Simulation summary

AlB2-type NbB2 (space group P6/mmm) by HSE06 hybrid DFT → calculated band-gap energy 0.00 eV; vs measured: band gap = 0 eV (a metal, no gap)